Relaxed structures from a DFT study of interstitial Pt in Sc2O3 (Ia-3)

They can include metastable forms and reference structures, such as a clean host or a free molecule. Learned potentials proposed many of the starting structures, and made any amorphous part.

A periodic cell (O96PtSc64, charge -1, atomic moments summing to 0.9 μB), relaxed in r2SCAN with forces of up to 0.13 eV/Å left:
161
Lattice="-9.8336 -9.8336 0 -9.8336 0 -9.8336 0 -9.8336 -9.8336" pbc="T T T"
Sc -9.571 -9.678 -19.2
O -11.193 -11.101 -18.533
O -13.774 -13.308 -18.393
O -16.014 -15.654 -18.273
Sc -12.632 -14.715 -17.231
Sc -11.999 -9.818 -17.18
Sc -14.744 -12.29 -16.872
Sc -9.857 -7.326 -16.847
O -8.564 -8.884 -16.208
O -16.035 -13.805 -16.142
O -13.482 -10.764 -16.128
O -15.701 -18.253 -16.044
O -13.805 -16.122 -16.041
O -10.771 -11.239 -15.977
O -18.289 -16.03 -15.694
O -13.355 -13.451 -15.691
O -11.231 -8.532 -15.688
Sc -14.74 -14.736 -14.752
Sc -17.216 -12.643 -14.75
Sc -9.841 -9.836 -14.765
Sc -4.951 -9.834 -14.78
Sc -7.396 -7.718 -14.766
Sc -12.294 -16.846 -14.73
Sc -9.835 -14.742 -14.748
Sc -12.295 -11.935 -14.736
Sc -14.777 -9.843 -14.729
O -13.472 -18.338 -13.905
O -16.16 -16.029 -13.836
O -11.232 -13.443 -13.804
O -8.444 -11.121 -13.824
O -13.369 -8.548 -13.814
O -10.751 -16.08 -13.469
O -15.691 -13.348 -13.459
O -13.812 -11.226 -13.453
O -8.911 -8.433 -13.487
O -10.781 -6.319 -13.471
O -18.366 -13.861 -13.39
O -6.248 -8.898 -13.382
O -13.463 -15.678 -13.345
O -8.545 -13.806 -13.345
O -11.123 -10.751 -13.345
Sc -14.797 -17.197 -12.678
Sc -9.84 -12.283 -12.647
Sc -3.05 -9.828 -12.354
Sc -16.86 -14.747 -12.295
Sc -11.93 -14.737 -12.276
Sc -12.645 -9.828 -12.288
Sc -7.746 -9.834 -12.304
Sc -11.943 -4.939 -12.283
Sc -9.811 -17.161 -11.986
Sc -14.745 -12.281 -11.937
Sc -4.947 -12.307 -11.93
Sc -9.838 -7.378 -11.949
O -11.492 -18.218 -11.741
O -8.52 -15.651 -11.208
O -13.455 -13.804 -11.229
O -15.993 -10.76 -11.214
O -6.258 -10.78 -11.236
O -11.124 -8.896 -11.227
O -8.543 -5.87 -11.234
O -10.718 -3.637 -11.153
O -10.766 -13.329 -11.116
O -18.506 -11.414 -11.097
O -8.918 -11.222 -11.126
O -4.16 -8.462 -11.122
O -13.804 -8.43 -11.12
O -5.872 -6.301 -11.138
O -16.113 -13.483 -10.773
O -6.309 -13.461 -10.766
O -13.341 -11.115 -10.769
O -8.446 -8.547 -10.787
O -11.227 -6.236 -10.775
O -11.218 -15.956 -10.711
O -3.659 -11.134 -10.74
Sc -14.744 -14.771 -9.852
Sc -2.513 -7.714 -9.927
Sc -12.164 -2.672 -9.928
Sc -7.341 -16.812 -9.832
Sc -9.829 -14.739 -9.827
Sc -12.293 -12.641 -9.832
Sc -17.136 -12.021 -9.779
Sc -7.399 -11.941 -9.839
Sc -14.746 -9.822 -9.836
Sc -9.842 -9.829 -9.836
Sc -4.98 -9.848 -9.816
Sc -12.29 -7.724 -9.83
Sc -7.38 -7.032 -9.84
Sc -14.698 -4.866 -9.832
Sc -9.827 -4.941 -9.826
O -8.433 -13.455 -8.883
O -11.239 -11.113 -8.907
O -6.358 -8.55 -8.865
O -16.147 -8.532 -8.884
O -13.345 -6.187 -8.896
O -3.539 -6.229 -8.922
O -8.424 -3.69 -8.869
O -13.822 -13.38 -8.555
O -1.012 -8.339 -8.559
O -8.878 -16.14 -8.535
O -15.616 -11.207 -8.529
O -5.904 -11.244 -8.53
O -3.658 -8.905 -8.463
O -10.774 -8.438 -8.545
O -8.886 -6.347 -8.54
O -11.111 -3.972 -8.472
O -11.13 -13.804 -8.43
O -8.563 -10.767 -8.448
O -13.464 -8.871 -8.431
O -6.2 -5.864 -8.447
O -8.427 -1.094 -8.283
Sc -9.843 -12.284 -7.732
Sc -4.931 -7.397 -7.733
Sc -14.74 -7.347 -7.726
Sc -9.844 -2.509 -7.672
Sc -7.719 -14.736 -7.376
Sc -11.945 -9.823 -7.378
Sc -7.05 -9.843 -7.358
Sc -7.72 -4.95 -7.367
Sc -2.823 -4.936 -7.399
Sc -16.794 -9.837 -7.345
Sc -9.841 -7.372 -7.015
Sc -4.916 -2.483 -7.027
O -10.777 -11.222 -6.251
O -13.477 -10.782 -6.337
O -8.559 -8.894 -6.315
O -11.124 -5.834 -6.314
O -1.307 -5.842 -6.308
O -6.21 -3.993 -6.309
O -8.9 -13.354 -6.21
O -5.856 -8.453 -6.197
O -3.986 -6.33 -6.219
O -8.883 -3.545 -6.182
O -11.241 -8.522 -5.863
O -3.539 -3.663 -5.882
O -6.316 -1.307 -5.858
O -6.321 -11.127 -5.843
O -8.444 -6.215 -5.844
Sc -12.323 -11.949 -4.967
Sc -9.861 -9.825 -4.917
Sc -7.38 -7.74 -4.91
Sc -2.476 -7.026 -4.914
Sc -4.925 -4.935 -4.921
Sc -0.012 -4.916 -4.925
Sc -7.377 -2.822 -4.91
O -8.481 -11.134 -3.99
O -6.315 -6.22 -3.977
O -1.412 -3.641 -3.997
O -11.28 -10.725 -3.747
O -4.084 -1.423 -3.672
O -8.872 -8.415 -3.64
O -5.863 -3.551 -3.632
O -6.22 -8.915 -3.5
O -3.64 -5.867 -3.528
Sc -9.851 -12.366 -2.849
Sc -4.93 -7.386 -2.805
Sc -7.014 -4.918 -2.457
Sc -7.764 -9.87 -2.411
Pt -10.588 -10.287 -1.597
O -3.595 -3.948 -1.408
O -5.822 -6.287 -1.286
O -8.41 -8.51 -0.879

A periodic cell (O96PtSc64, charge +1, atomic moments summing to 0.9 μB), relaxed in r2SCAN with forces of up to 0.12 eV/Å left:
161
Lattice="-9.8336 -9.8336 0 -9.8336 0 -9.8336 0 -9.8336 -9.8336" pbc="T T T"
Sc -14.728 -14.728 -19.661
Sc -9.596 -9.645 -18.995
O -11.145 -11.047 -18.625
O -13.786 -13.325 -18.385
O -16.04 -15.681 -18.278
Sc -12.645 -14.739 -17.209
Sc -12.02 -9.81 -17.157
Sc -14.759 -12.299 -16.86
Sc -9.872 -7.3 -16.812
O -8.582 -8.894 -16.258
O -16.041 -13.819 -16.152
O -13.484 -10.777 -16.135
O -15.693 -18.265 -16.037
O -13.816 -16.138 -16.039
O -10.79 -11.234 -16.013
O -18.29 -16.036 -15.686
O -13.361 -13.459 -15.686
O -11.242 -8.535 -15.673
Sc -14.752 -14.746 -14.752
Sc -17.198 -12.655 -14.767
Sc -9.841 -9.845 -14.767
Sc -4.942 -9.834 -14.761
Sc -7.393 -7.726 -14.766
Sc -12.306 -16.847 -14.738
Sc -9.835 -14.741 -14.747
Sc -12.295 -11.941 -14.734
Sc -14.753 -9.839 -14.74
O -13.439 -18.357 -13.859
O -16.167 -16.039 -13.833
O -11.233 -13.45 -13.804
O -8.443 -11.124 -13.821
O -13.361 -8.544 -13.805
O -10.771 -16.098 -13.471
O -15.69 -13.357 -13.457
O -13.81 -11.227 -13.453
O -8.907 -8.44 -13.496
O -10.781 -6.318 -13.458
O -18.364 -13.864 -13.391
O -11.118 -10.756 -13.354
O -6.24 -8.898 -13.372
O -13.472 -15.683 -13.348
O -8.546 -13.816 -13.339
Sc -14.803 -17.191 -12.667
Sc -9.839 -12.284 -12.64
Sc -16.855 -14.759 -12.291
Sc -11.949 -14.726 -12.278
Sc -12.636 -9.828 -12.285
Sc -7.742 -9.835 -12.296
Sc -3.028 -9.815 -12.335
Sc -11.95 -4.932 -12.275
Sc -9.81 -17.104 -12.003
Sc -14.732 -12.292 -11.939
Sc -4.939 -12.309 -11.918
Sc -9.836 -7.381 -11.947
O -11.42 -18.362 -11.621
O -8.524 -15.685 -11.205
O -13.462 -13.808 -11.217
O -18.563 -11.451 -11.162
O -16.001 -10.775 -11.209
O -6.227 -10.781 -11.229
O -11.12 -8.892 -11.217
O -8.552 -5.853 -11.23
O -10.77 -13.337 -11.11
O -8.908 -11.223 -11.12
O -13.802 -8.433 -11.109
O -4.117 -8.447 -11.119
O -5.871 -6.3 -11.127
O -10.768 -3.541 -11.133
O -16.123 -13.478 -10.772
O -6.313 -13.464 -10.756
O -13.338 -11.118 -10.767
O -3.553 -11.104 -10.753
O -8.445 -8.544 -10.782
O -11.227 -6.213 -10.768
O -11.231 -15.982 -10.745
Sc -2.542 -7.68 -9.877
Sc -7.354 -16.836 -9.814
Sc -9.843 -14.741 -9.819
Sc -12.291 -12.638 -9.82
Sc -17.136 -12.012 -9.788
Sc -7.4 -11.943 -9.83
Sc -14.73 -9.829 -9.83
Sc -9.84 -9.832 -9.826
Sc -4.971 -9.841 -9.809
Sc -12.284 -7.724 -9.82
Sc -7.389 -7.027 -9.835
Sc -9.829 -4.925 -9.832
Sc -4.923 -4.922 -9.834
Sc -12.249 -2.744 -9.842
O -8.447 -13.462 -8.882
O -11.238 -11.117 -8.87
O -16.164 -8.552 -8.894
O -6.35 -8.549 -8.874
O -13.357 -6.194 -8.89
O -3.547 -6.207 -8.902
O -8.431 -3.673 -8.878
O -8.894 -16.159 -8.535
O -13.818 -13.37 -8.539
O -15.624 -11.225 -8.53
O -5.885 -11.243 -8.535
O -3.665 -8.894 -8.451
O -10.775 -8.441 -8.528
O -1.057 -8.302 -8.511
O -8.903 -6.326 -8.541
O -11.128 -13.811 -8.423
O -8.56 -10.774 -8.432
O -13.467 -8.881 -8.42
O -6.21 -5.861 -8.441
O -11.127 -3.964 -8.449
O -8.414 -1.105 -8.275
Sc -9.844 -12.285 -7.71
Sc -14.746 -7.359 -7.726
Sc -4.942 -7.381 -7.72
Sc -9.842 -2.525 -7.671
Sc -7.732 -14.745 -7.375
Sc -11.945 -9.824 -7.357
Sc -7.039 -9.846 -7.361
Sc -7.72 -4.938 -7.366
Sc -2.828 -4.919 -7.379
Sc -16.77 -9.851 -7.329
Sc -9.842 -7.369 -7.012
Sc -4.907 -2.48 -7.012
O -13.465 -10.779 -6.306
O -8.554 -8.899 -6.303
O -11.129 -5.844 -6.308
O -1.318 -5.83 -6.289
O -6.205 -3.988 -6.298
O -8.902 -13.36 -6.204
O -10.776 -11.219 -6.174
O -5.851 -8.453 -6.201
O -3.99 -6.314 -6.205
O -8.887 -3.542 -6.179
O -6.311 -11.129 -5.845
O -11.231 -8.535 -5.827
O -8.441 -6.208 -5.849
O -3.525 -3.638 -5.849
O -6.299 -1.307 -5.836
Sc -12.321 -11.955 -4.926
Sc -9.82 -9.807 -4.914
Sc -7.355 -7.711 -4.926
Sc -2.48 -7.021 -4.898
Sc -4.924 -4.925 -4.907
Sc -0.012 -4.93 -4.923
Sc -7.375 -2.822 -4.898
O -8.445 -11.132 -4.004
O -6.306 -6.208 -3.965
O -1.406 -3.652 -3.993
O -8.831 -8.384 -3.639
O -5.855 -3.534 -3.613
O -4.041 -1.412 -3.645
O -11.196 -10.785 -3.525
O -6.184 -8.899 -3.515
O -3.636 -5.854 -3.509
Sc -9.812 -12.424 -2.871
Sc -4.909 -7.375 -2.792
Sc -7.653 -9.879 -2.49
Sc -7.014 -4.914 -2.45
Pt -10.204 -10.089 -1.676
O -3.61 -3.954 -1.378
O -5.844 -6.305 -1.274
O -8.516 -8.61 -0.843

A periodic cell (O96PtSc64, charge +3, atomic moments summing to 1 μB), relaxed in r2SCAN:
161
Lattice="-9.8336 -9.8336 0 -9.8336 0 -9.8336 0 -9.8336 -9.8336" pbc="T T T"
O -11.304 -11.152 -18.593
O -13.847 -13.408 -18.424
O -16.046 -15.685 -18.29
Sc -12.68 -14.988 -17.245
Pt -12.292 -12.291 -17.21
Sc -11.904 -9.596 -17.174
Sc -14.973 -12.327 -16.887
Sc -9.793 -7.332 -16.835
O -13.402 -10.887 -16.219
O -16.054 -13.847 -16.122
O -8.538 -8.898 -16.128
O -15.688 -18.276 -16.042
O -13.828 -16.172 -16.039
O -10.737 -11.175 -15.995
O -13.279 -13.431 -15.827
O -18.261 -16.034 -15.681
O -11.189 -8.494 -15.645
Sc -7.358 -7.723 -14.751
Sc -12.28 -16.881 -14.731
Sc -14.773 -14.788 -14.72
Sc -17.236 -12.654 -14.722
Sc -9.785 -9.791 -14.696
Sc -12.242 -11.904 -14.537
O -13.354 -18.376 -13.806
O -16.125 -16.028 -13.82
O -11.234 -13.458 -13.795
O -8.423 -11.111 -13.793
O -13.364 -8.559 -13.846
O -10.77 -16.14 -13.471
O -15.663 -13.361 -13.471
O -13.815 -11.215 -13.459
O -10.766 -6.311 -13.451
O -13.459 -15.68 -13.369
O -8.552 -13.82 -13.364
O -6.198 -8.882 -13.354
O -8.876 -8.419 -13.448
O -18.371 -13.812 -13.346
O -11.097 -10.759 -13.298
Sc -14.746 -17.214 -12.632
Sc -9.79 -12.302 -12.609
Sc -11.943 -14.757 -12.271
Sc -16.847 -14.742 -12.283
Sc -12.654 -9.802 -12.262
Sc -7.709 -9.815 -12.274
Sc -2.806 -9.827 -12.314
Sc -11.929 -4.949 -12.323
Sc -9.836 -17.204 -11.953
Sc -4.96 -12.282 -11.975
Sc -14.747 -12.297 -11.929
Sc -9.832 -7.374 -11.927
O -11.123 -18.737 -11.216
O -8.552 -15.703 -11.23
O -13.46 -13.81 -11.23
O -16.045 -10.773 -11.238
O -6.197 -10.765 -11.22
O -11.122 -8.883 -11.229
O -8.547 -5.832 -11.209
O -10.765 -13.361 -11.119
O -18.754 -11.223 -11.113
O -8.887 -11.217 -11.116
O -13.817 -8.44 -11.134
O -3.978 -8.445 -11.114
O -5.86 -6.307 -11.126
O -10.768 -3.536 -11.126
O -11.229 -16.042 -10.78
O -16.141 -13.456 -10.778
O -6.327 -13.473 -10.79
O -13.359 -11.117 -10.778
O -3.516 -11.125 -10.79
O -8.442 -8.532 -10.764
O -11.219 -6.192 -10.74
Sc -12.341 -2.845 -10.049
Sc -17.181 -11.93 -9.862
Sc -2.469 -7.703 -9.855
Sc -9.794 -4.936 -9.857
Sc -7.392 -16.86 -9.835
Sc -14.742 -14.746 -9.83
Sc -9.837 -14.745 -9.832
Sc -12.287 -12.636 -9.828
Sc -7.398 -11.95 -9.848
Sc -14.751 -9.842 -9.835
Sc -9.834 -9.834 -9.824
Sc -4.92 -9.824 -9.836
Sc -12.287 -7.756 -9.844
Sc -7.365 -7.026 -9.833
O -8.438 -13.462 -8.891
O -11.227 -11.118 -8.895
O -16.156 -8.55 -8.904
O -6.301 -8.545 -8.898
O -13.394 -6.256 -8.94
O -3.527 -6.202 -8.899
O -8.428 -3.625 -8.888
O -15.695 -11.228 -8.552
O -5.878 -11.232 -8.555
O -8.895 -16.141 -8.543
O -13.81 -13.354 -8.549
O -10.779 -8.439 -8.543
O -0.922 -8.412 -8.547
O -8.904 -6.298 -8.547
O -8.53 -0.904 -8.462
O -11.119 -13.809 -8.443
O -8.548 -10.77 -8.443
O -13.472 -8.909 -8.447
O -3.62 -8.876 -8.416
O -6.207 -5.857 -8.44
O -11.183 -3.863 -8.367
Sc -9.839 -12.289 -7.72
Sc -14.791 -7.417 -7.749
Sc -4.923 -7.354 -7.72
Sc -9.611 -2.424 -7.697
Sc -7.744 -14.758 -7.385
Sc -16.84 -9.825 -7.366
Sc -11.949 -9.843 -7.373
Sc -7.046 -9.808 -7.391
Sc -7.705 -4.943 -7.36
Sc -2.802 -4.907 -7.378
Sc -9.827 -7.397 -7.032
Sc -4.912 -2.461 -7.03
O -13.466 -10.774 -6.308
O -8.543 -8.894 -6.311
O -11.13 -5.874 -6.336
O -1.279 -5.841 -6.304
O -6.202 -3.98 -6.308
O -8.89 -13.356 -6.199
O -10.774 -11.229 -6.201
O -5.846 -8.453 -6.204
O -3.972 -6.311 -6.208
O -8.873 -3.519 -6.196
O -6.323 -11.127 -5.862
O -11.223 -8.549 -5.853
O -8.449 -6.206 -5.852
O -3.523 -3.632 -5.856
O -6.313 -1.288 -5.859
Sc -9.832 -14.743 -4.915
Sc -12.297 -11.948 -4.923
Sc -9.842 -9.838 -4.921
Sc -4.956 -9.815 -4.894
Sc -7.384 -7.725 -4.919
Sc -2.463 -6.994 -4.908
Sc -9.83 -4.927 -4.915
Sc -4.915 -4.917 -4.927
Sc -7.352 -2.802 -4.903
Sc -4.913 -0.005 -4.919
O -8.442 -11.128 -3.973
O -6.308 -6.219 -3.987
O -1.391 -3.633 -3.974
O -8.889 -8.444 -3.626
O -5.863 -3.533 -3.635
O -3.986 -1.389 -3.632
O -11.123 -10.774 -3.521
O -6.202 -8.92 -3.542
O -3.627 -5.868 -3.522
Sc -9.835 -12.288 -2.822
Sc -4.917 -7.378 -2.824
Sc -7.735 -9.843 -2.468
Sc -7.04 -4.937 -2.478
O -3.653 -3.991 -1.454
O -5.873 -6.332 -1.304
O -8.457 -8.557 -0.931
Sc -4.965 -4.959 -0.056
Sc -9.809 -9.795 -0.031

A periodic cell (O48PtSc32, charge +2), relaxed in r2SCAN with forces of up to 0.17 eV/Å left:
81
Lattice="0 0 -9.8336 0 9.8336 0 9.8336 0 0" pbc="T T T"
Sc 2.465 2.826 -9.828
Sc 4.915 9.826 -9.829
O 8.595 8.649 -9.138
O 3.522 1.292 -8.901
O 6.299 3.632 -8.87
O 1.407 6.21 -8.922
O 8.911 1.471 -8.589
O 0.925 3.536 -8.544
O 3.986 8.416 -8.525
O 1.356 8.951 -8.496
O 6.209 0.952 -8.445
O 3.631 4.005 -8.43
O 8.496 6.011 -8.382
O 5.948 6.363 -8.436
Sc 0.188 7.44 -7.81
Sc 4.88 2.444 -7.737
Sc 7.781 0.166 -7.493
Sc 2.82 0.015 -7.379
Sc 2.073 4.9 -7.375
Pt 7.364 7.375 -7.376
Sc 6.942 4.751 -7.259
Sc 0.011 2.471 -7.017
Sc 4.705 7.309 -6.946
O 6.231 8.738 -6.371
O 1.26 0.909 -6.324
O 8.516 3.964 -6.31
O 3.536 5.798 -6.258
O 8.779 8.386 -6.319
O 3.967 1.378 -6.21
O 5.814 3.443 -6.164
O 0.906 6.332 -6.229
O 8.425 1.284 -5.883
O 1.369 3.623 -5.853
O 3.485 8.537 -5.831
O 6.131 6.097 -5.62
Sc 4.88 0.01 -4.9
Sc 9.807 0.009 -4.908
Sc 2.428 2.089 -4.926
Sc 7.354 2.773 -4.875
Sc 9.81 4.923 -4.925
Sc 2.403 7.001 -4.88
Sc 4.816 4.836 -4.848
Sc 7.279 7.641 -4.728
O 6.287 1.261 -3.986
O 8.427 6.183 -3.952
O 1.347 8.541 -4.014
O 3.432 3.571 -3.895
O 0.896 1.366 -3.667
O 3.62 0.898 -3.562
O 8.881 3.519 -3.639
O 3.924 6.291 -3.592
O 5.798 8.458 -3.61
O 6.168 3.916 -3.477
O 1.257 5.84 -3.526
O 8.515 8.874 -3.529
Sc 4.879 2.432 -2.783
Sc 0.01 7.378 -2.813
Sc 7.023 0.033 -2.454
Sc 7.701 4.881 -2.466
Sc 2.108 9.824 -2.49
Sc 2.785 4.924 -2.43
Sc 0.011 2.481 -2.138
Sc 4.881 7.37 -2.106
O 8.556 0.998 -1.443
O 1.271 4.016 -1.359
O 6.21 5.873 -1.391
O 3.634 8.908 -1.393
O 5.845 1.396 -1.281
O 3.996 3.548 -1.254
O 8.925 6.289 -1.31
O 0.968 8.458 -1.329
O 1.459 1.343 -1.026
O 6.298 8.565 -0.968
O 8.438 3.653 -0.934
O 3.543 6.208 -0.906
Sc 7.444 7.107 -0.191
Sc 0.074 0.078 -0.071
Sc 7.37 2.142 -0.045
Sc 0.011 4.904 -0.021
Sc 4.917 4.904 -0.015
Sc 2.488 7.747 -0.04

A periodic cell (O48PtSc32), relaxed in r2SCAN with forces of up to 0.34 eV/Å left:
81
Lattice="0 0 -9.8336 0 9.8336 0 9.8336 0 0" pbc="T T T"
Sc 4.981 4.969 -9.821
Sc 4.993 9.767 -9.795
O 6.335 3.659 -8.859
O 1.38 6.184 -8.92
O 8.393 8.534 -8.889
O 8.936 1.387 -8.586
O 3.855 1.146 -8.547
O 0.875 3.645 -8.535
O 8.528 5.871 -8.453
O 5.877 6.344 -8.531
O 3.96 8.357 -8.533
O 6.309 0.969 -8.438
O 3.673 4.035 -8.382
O 1.247 8.83 -8.401
Sc 9.815 7.377 -7.725
Sc 5.013 2.49 -7.647
Sc 7.743 0.014 -7.374
Sc 7.037 4.958 -7.355
Sc 2.087 4.97 -7.332
Sc 2.796 9.775 -7.277
Sc 0.014 2.466 -7.07
Sc 4.921 7.384 -7.006
O 1.286 0.956 -6.336
O 8.545 3.992 -6.332
O 3.62 5.874 -6.288
O 6.197 8.925 -6.315
O 5.88 3.572 -6.171
O 0.928 6.33 -6.215
O 8.881 8.443 -6.213
O 4.005 1.437 -6.103
O 8.424 1.318 -5.886
O 1.382 3.656 -5.869
O 6.304 6.228 -5.839
O 3.544 8.542 -5.802
Sc 4.919 0.038 -4.899
Sc 9.804 0.036 -4.946
Sc 2.446 2.142 -4.924
Sc 7.362 2.819 -4.924
Sc 4.916 4.932 -4.902
Sc 9.811 4.934 -4.945
Sc 2.444 7.027 -4.925
Sc 7.366 7.761 -4.922
O 6.302 1.316 -3.96
O 3.51 3.656 -3.978
O 8.42 6.225 -4.005
O 1.346 8.54 -4.047
O 0.884 1.442 -3.745
O 8.843 3.574 -3.677
O 1.272 5.875 -3.556
O 3.962 6.328 -3.634
O 5.844 8.443 -3.636
O 3.604 0.956 -3.511
O 6.181 3.99 -3.514
O 8.528 8.928 -3.53
Sc 4.879 2.464 -2.775
Sc 9.802 7.385 -2.839
Sc 2.092 9.773 -2.575
Sc 6.981 0.014 -2.469
Sc 2.803 4.968 -2.512
Sc 7.688 4.956 -2.487
Sc 9.71 2.493 -2.199
Sc 4.91 7.378 -2.125
O 1.221 4.031 -1.462
O 8.412 0.973 -1.408
O 6.196 5.873 -1.391
O 3.641 8.828 -1.448
O 1.031 1.136 -1.304
O 5.789 1.387 -1.256
O 4.023 3.65 -1.311
O 8.85 6.34 -1.314
O 0.933 8.352 -1.312
O 8.389 3.662 -0.981
O 6.328 8.533 -0.954
O 3.513 6.185 -0.925
Pt 2.446 0.989 -0.012
Sc 7.363 2.123 -0.007
Sc 2.448 3.335 -0.004
Sc 9.746 4.967 -0.023
Sc 7.365 7.034 -0.006
Sc 2.446 7.706 -0.006
Sc 9.728 9.766 -0.05

A periodic cell (O48PtSc32), relaxed in r2SCAN with forces of up to 0.18 eV/Å left:
81
Lattice="0 0 -9.8336 0 9.8336 0 9.8336 0 0" pbc="T T T"
Sc 9.825 0.003 -9.804
Sc 7.433 2.139 -9.779
Sc 0.034 4.908 -9.829
Sc 4.924 4.995 -9.771
Sc 2.446 7.706 -9.82
Sc 4.949 9.797 -9.758
O 3.555 1.284 -8.877
O 6.345 3.662 -8.895
O 1.404 6.186 -8.89
O 8.44 8.55 -8.886
O 0.988 3.512 -8.563
O 5.91 6.366 -8.559
O 3.987 8.438 -8.557
O 8.934 1.409 -8.532
O 8.577 5.87 -8.468
O 6.237 0.948 -8.419
O 3.653 3.975 -8.436
O 1.301 8.894 -8.42
Sc 4.949 2.48 -7.73
Sc 0.02 7.375 -7.723
Sc 2.825 0.013 -7.362
Sc 7.764 0.017 -7.374
Sc 2.137 4.909 -7.386
Sc 7.076 4.941 -7.401
Sc 0.066 2.468 -7.029
Sc 4.948 7.406 -7.042
O 8.621 4.011 -6.356
O 3.651 5.883 -6.36
O 1.333 0.955 -6.29
O 6.244 8.911 -6.34
O 4.025 1.439 -6.199
O 5.9 3.556 -6.245
O 0.975 6.314 -6.22
O 8.921 8.457 -6.22
O 8.493 1.317 -5.895
O 6.345 6.237 -5.91
O 3.571 8.536 -5.923
O 1.465 3.628 -5.842
Sc 4.997 0.032 -4.97
Sc 7.454 2.865 -4.974
Sc 4.936 4.975 -5.023
Sc 0.001 0.018 -4.935
Sc 2.504 2.091 -4.884
Sc 0.065 4.924 -4.932
Sc 2.48 7.067 -4.939
Sc 7.407 7.727 -4.942
O 6.455 1.397 -3.997
O 8.509 6.239 -4.02
O 1.292 8.482 -4.023
O 3.266 0.367 -3.902
O 3.662 3.617 -3.941
O 6.398 4.259 -3.721
O 3.988 6.32 -3.658
O 5.918 8.418 -3.676
O 0.896 1.401 -3.61
O 8.96 3.56 -3.634
O 1.32 5.853 -3.534
O 8.55 8.922 -3.532
Sc 9.829 7.371 -2.842
Sc 5.232 3.011 -2.696
Sc 7.064 0.034 -2.49
Sc 2.813 4.958 -2.454
Sc 7.84 4.99 -2.477
Pt 4.373 0.854 -2.353
Sc 1.914 9.758 -2.435
Sc 0.003 2.467 -2.096
Sc 4.931 7.373 -2.142
O 8.547 0.948 -1.37
O 1.32 3.97 -1.402
O 6.227 5.828 -1.409
O 3.529 8.725 -1.389
O 8.931 6.313 -1.293
O 0.861 8.41 -1.259
O 5.913 1.532 -1.199
O 4.025 3.664 -1.24
O 6.319 8.561 -0.959
O 1.35 1.284 -0.898
O 8.455 3.645 -0.949
O 3.533 6.201 -0.93
Sc 2.508 2.783 -0.039
Sc 7.406 7.041 -0.027

A periodic cell (O48PtSc32, charge -2), relaxed in r2SCAN with forces of up to 0.28 eV/Å left:
81
Lattice="0 0 -9.8336 0 9.8336 0 9.8336 0 0" pbc="T T T"
Sc 4.848 0.009 -9.782
Sc 4.867 4.93 -9.803
Sc 9.806 4.924 -9.826
Sc 7.381 7.02 -9.773
O 8.516 8.577 -9.044
O 3.478 1.305 -8.894
O 6.238 3.615 -8.89
O 1.454 6.192 -8.942
O 1.393 9.102 -8.694
O 8.819 1.434 -8.564
O 0.913 3.508 -8.55
O 8.43 5.659 -8.544
O 5.774 6.29 -8.506
O 3.948 8.438 -8.487
O 6.144 0.958 -8.447
O 3.599 3.958 -8.437
Sc 4.83 2.43 -7.709
Sc 0.394 7.511 -7.745
Sc 7.626 0.038 -7.407
Sc 2.076 4.856 -7.355
Sc 6.932 4.898 -7.353
Sc 2.675 9.743 -7.222
Sc 9.755 2.484 -7.029
Sc 4.919 7.435 -6.954
Pt 8.107 7.471 -6.731
O 1.247 1.14 -6.346
O 8.437 3.937 -6.288
O 3.552 5.878 -6.326
O 0.887 6.098 -6.282
O 1.234 8.527 -6.264
O 3.885 1.409 -6.169
O 5.774 3.488 -6.182
O 6.083 9.078 -6.239
O 8.416 1.194 -5.871
O 1.306 3.641 -5.804
O 6.139 6.179 -5.737
O 3.649 8.53 -5.713
Sc 2.284 7.133 -5.055
Sc 9.718 4.956 -4.956
Sc 0.095 9.706 -5.03
Sc 4.873 0.065 -4.865
Sc 2.373 2.147 -4.896
Sc 7.317 2.776 -4.9
Sc 4.781 4.921 -4.907
Sc 7.168 7.626 -4.569
O 6.287 1.318 -3.907
O 3.435 3.651 -3.942
O 8.341 6.157 -3.834
O 1.385 8.53 -3.793
O 0.868 1.34 -3.675
O 8.819 3.504 -3.638
O 1.207 5.878 -3.573
O 3.938 6.32 -3.601
O 3.566 1.014 -3.466
O 6.139 3.981 -3.51
O 5.705 8.55 -3.483
O 8.493 8.862 -3.524
Sc 4.859 2.488 -2.774
Sc 9.798 7.375 -2.759
Sc 2.734 4.967 -2.484
Sc 2.071 0.027 -2.447
Sc 6.98 0.03 -2.4
Sc 7.659 4.874 -2.4
Sc 9.801 2.472 -2.158
Sc 4.852 7.375 -2.057
O 8.499 0.993 -1.433
O 1.242 3.992 -1.426
O 6.169 5.865 -1.362
O 3.595 8.923 -1.368
O 5.797 1.411 -1.259
O 3.929 3.558 -1.279
O 8.869 6.302 -1.253
O 0.894 8.442 -1.279
O 1.356 1.342 -1
O 8.417 3.612 -0.939
O 3.489 6.215 -0.941
O 6.263 8.55 -0.872
Sc 9.796 0.05 -0.054
Sc 7.327 2.136 0
Sc 2.423 2.802 -0.006
Sc 2.461 7.773 -0.048
